{"compound": "half-Heusler titanium nickel tin", "experiment": "volume 17.47 Å³/atom (diffraction)", "method": "SevenNet-0+D3(BJ) (machine-learned potential)", "volume [Å³/atom]": 16.9}
{"compound": "Zr3Mo2AlN6", "space_group": "P3m1", "system": "+1.5% uniaxial strain along [0001]", "method": "DFT-PBE", "density of states within about 0.4 eV of the Fermi level [states/eV per atom]": 0.347}